Computed values

Si substituting for Al in Ti3Ir2NiAl3 (P-62m) (1 in 9) was studied in HSE06 hybrid DFT, where its energy of substitution equals -0.13 eV.
Within r²SCAN+D3(BJ), Pt2PdTeSe5 (Cm) is found to have a mean density of states in a window of roughly ±0.4 eV centred on EF of 0.290 states/eV per atom and a mixing energy relative to Pt2PdTe6 and Pt2PdSe6 in the P-31m structure of 7.253 meV atom⁻¹.
Within r2SCAN meta-GGA, Ni3Cu2Ga (1 0 0) (Cmmm) (7.3 Å film) is found to have an average nearest-neighbour interatomic distance of 2.427 Å, a slab thickness d between the centres of the outermost atoms of 5.541 Å and a shortest interatomic distance of 2.386 Å.
Au3CuIn (0 0 1) (P21/c) (8.3 Å film) was studied in GGA-PBEsol, where its surface energy per unit area equals 1.04 J/m2.
A sheet of SnPO3F (P21/c) (1 layer) was studied in HSE06 hybrid DFT, where its valence band maximum below the vacuum level equals 7.34 eV.
Ba2MgBi2 (1 0 0) (Cmc21) (5.0 Å film) was studied in HSEsol, where its valence band maximum below the vacuum level equals 3.04 eV.
Within DFT-LDA, a neutral K-on-Au antisite in K3Au3As2 (R-3m) (32-atom cell) is found to have a computed maximum bandgap in the neighbourhood of the Fermi energy of 0.217 eV and a computed highest occupied to lowest unoccupied eigenvalue gap of 0.217 eV.
Within HSE06 hybrid DFT, Ir substituting for Ta (6-fold site) in Ta3B2 (P4/mbm) (1 in 18) is found to have a mean density of states in a window of roughly ±0.4 eV centred on EF of 0.211 states/eV per atom.
A neutral Pd vacancy (next to 4 Pd, 1 Ti and 9 Zn) in TiPd2Zn3 (P4mm) (24-atom cell) was studied in r2SCAN meta-GGA, where its mean radial shift ⟨Δr⟩ of the defect's first neighbours (negative if inward) equals -0.058 Å and its maximum host-atom displacement equals 0.186 Å.
Within WC, 4H-Ge (10-11) (P63/mmc) (4.2 Å film, hydrogen-capped) is found to have an electron affinity (EA) of 3.10 eV.
Within r2SCAN meta-GGA, PtNi2Cu3 (11-20) (P3m1) (3.9 Å film) (remark: doubtful) is found to have a WF of 4.55 eV.
Ag2Rh2Pt5 (Imm2) was studied in r²SCAN+rVV10, where its computed electronic band gap equals 0.00 eV.
A neutral vanadium vacancy (site 1 of 2) in Ta4V2C3 (P3m1) (36-atom cell, from the pure elements) was studied in r²SCAN+SOC, where its E_f equals 4.81 eV.
K substituting for Sr in Sr6TiO8 (Fm-3m) (1 in 12) was studied in DD-r²SCANH (remark: doubtful: the run may have ended in a false, metastable or unconverged electronic or spin state), where its computed maximum bandgap in the neighbourhood of the Fermi energy equals 4.211 eV, its computed highest occupied to lowest unoccupied eigenvalue gap equals 0.000 eV and its maximum local spin moment equals 0.213 Bohr magnetons.
Within r²SCAN+SOC, Ta4WC5 (1 1 0) (I4/mmm) (8.8 Å film) is found to have a mean density of states in a window of roughly ±0.2 eV centred on EF of 0.359 states/eV per atom.
A neutral B interstitial in Ta5NbMo6 (Immm) (24-atom cell) was studied in HSE06 hybrid DFT, where its mean density of states in a window of roughly ±0.4 eV centred on EF equals 0.540 states/eV per atom.
Te substituting for I (2-fold site) in Cd3SbClI2 (Pm) (1 in 8) was studied in AM05 (remark: doubtful: it includes the strain energy of another functional's geometry), where its energy of substitution equals 1.35 eV.
Within PBEsol+SOC, PbFCl-type NdSeF is found to have a maximum local spin moment of 2.865 Bohr magnetons and a magnitude of the largest atomic orbital magnetic moment of 1.937 Bohr magnetons.
Within r2SCAN meta-GGA, TlCoBiCl6 (11-20) (P312) (13.4 Å film) is found to have a computed electronic band gap of 1.44 eV.
Si substituting for P (site 1 of 2) in Ga4NP3 (Pmm2) (1 in 12) was studied in HSE06 hybrid DFT, where its computed highest occupied to lowest unoccupied eigenvalue gap equals 0.000 eV.
Within HISS, a neutral Hf-on-Nb antisite in HfNbN2 (Pbcm) (32-atom cell) is found to have a mean density of states in a window of roughly ±0.4 eV centred on EF of 0.216 states/eV per atom.
PtPdNi2Si2 (P4mm) was studied in GGA-PBEsol, where its mean density of states in a window of roughly ±0.4 eV centred on EF equals 0.202 states/eV per atom.
A neutral H interstitial in SnSb3 (Pmm2) (32-atom cell) was studied in r2SCAN meta-GGA, where its mean density of states in a window of roughly ±0.4 eV centred on EF equals 0.373 states/eV per atom.
A film with its surfaces parallel to the (101) planes of Nb2Co (about 10 Å thick, with Ni for the outermost Co) was studied in DFT-LDA, where its mean density of states in a window of roughly ±0.2 eV centred on EF equals 1.210 states/eV per atom.
In the lab, Al0.2In0.8P (P63mc) shows a band gap of 1.8 eV (nanostructure, 300 K, broad cathodoluminescence peak assigned to the shell). Within MGGAC, the (100) surface of In4AlP5 (I-4m2) (4.1 Å film) is found to have a computed electronic band gap of 2.41 eV.
Within GGA-PBEsol, V (1 1 1) (Im-3m) (7.7 Å film) is found to have a mean density of states in a window of roughly ±0.2 eV centred on EF of 1.492 states/eV per atom.
CoCr2Se4 (1 1 0) (C2/m) (3.4 Å film) was studied in r²SCAN+rVV10, where its WF equals 5.02 eV.
Cr substituting for Mg in spinel MgV2O4 (Fd-3m) (1 in 4) was studied in r2SCAN meta-GGA (remark: not the ground state; doubtful: the cells may differ in a second way, such as a distortion that only some of them made, so their differences needn't come from the stated change), where its energy of substitution equals 2.64 eV.
TiMo2AlC2 (P63/mmc) was studied in r2SCAN meta-GGA (remark: doubtful: the average over energy may be far from the value at the Fermi level itself, and can even change the other way), where its mean density of states in a window of roughly ±0.4 eV centred on EF equals 0.429 states/eV per atom.
A sheet of MoVSe2Te2 (Pm) (1 layer) was studied in r²SCAN+rVV10 (remark: doubtful), where its WF equals 5.69 eV.
ScVFe2 (1 1 0) (P4/mmm) (8.2 Å film) was studied in r2SCAN meta-GGA (remark: doubtful: a missing or small moment may come from starting with too little spin, or none), where its WF equals 4.08 eV.
Within MACE-MPA-0 (machine-learned potential), FeCo4Pt (10-10) (P6/mmm) (6.9 Å film) is found to have a surface energy per unit area of 2.18 J/m2.